According to DFT (PBEsol), pyrite-type SnO2 (Pa-3) has a V/N of 11.1 Å³/atom. Measurements on SnO2 (P42/mnm) find a volume of 11.92 Å³/atom (diffraction). At the PET-MAD-S 1.6 (machine-learned potential) level, Si4Ge3C (Cm) shows a V/N of 18.1 Å³/atom. According to DFT (r2SCAN), In4Ga3Sb7 (R3m) has a V/N of 32.5 Å³/atom. According to PET-OMAD-S (machine-learned potential), monoclinic RhCuO<sub>2</sub> (C2/m) has a V/N of 11.5 Å³/atom. In the lab, RhCuO2 (R-3m) shows a volume of 11.71 Å³/atom (diffraction). According to PET-MAD-S 1.6 (machine-learned potential), orthorhombic AgPdRhTa (Pmmm) has a V/N of 15.6 Å³/atom. At the PET-MAD-S 1.6 (machine-learned potential) level, monoclinic LiO (C2/m) (at p = 6 GPa) shows a V/N of 8.2 Å³/atom. In the lab, LiO (P63/mmc) at ambient pressure shows a volume of 8.37 Å³/atom (diffraction). At the DFT (r2SCAN) level, triclinic Ga<sub>2</sub>Cd<sub>2</sub>AgCuSe<sub>6</sub> (P1) shows a V/N of 25.1 Å³/atom. At the r²SCAN+D3(BJ) level, TiS2 (P63mc) (+1.6% biaxial strain in the (0001) plane) shows a V/N of 19.9 Å³/atom. Experiment gives unstrained TiS2 (C2/m) a volume of 39.12 Å³/atom (diffraction). At the r²SCAN+D3(BJ) level, tetragonal Ag<sub>2</sub>MgGeS<sub>4</sub> (I-42m) shows a V/N of 22.0 Å³/atom. According to DFT (PBEsol), orthorhombic ordered ZnS<sub>0.6</sub>Te<sub>0.4</sub> (Imm2) has a V/N of 22.4 Å³/atom. At the r²SCAN+rVV10 level, triclinic MnTi<sub>4</sub>Zr (P-1) shows a V/N of 16.7 Å³/atom. According to N12, monoclinic Al<sub>2</sub>Mo<sub>3</sub>Ti<sub>2</sub>Ta (C2) has a V/N of 15.6 Å³/atom. At the PET-MAD-S 1.6 (machine-learned potential) level, Ti3TaIn2 (P4/mmm) shows a V/N of 18.6 Å³/atom. According to DFT (PBEsol), trigonal GeSi<sub>2</sub> (P-3m1) ((0001) in-plane biaxial strain of -0.5%) has a V/N of 20.7 Å³/atom. According to DFT (PBEsol), InBi3Sb4O12 (P1) has a V/N of 16.8 Å³/atom. According to DFT (r2SCAN), hexagonal ordered Hf<sub>0.5</sub>Zr<sub>0.5</sub>B<sub>2</sub> (P6/mmm) has a V/N of 10.1 Å³/atom.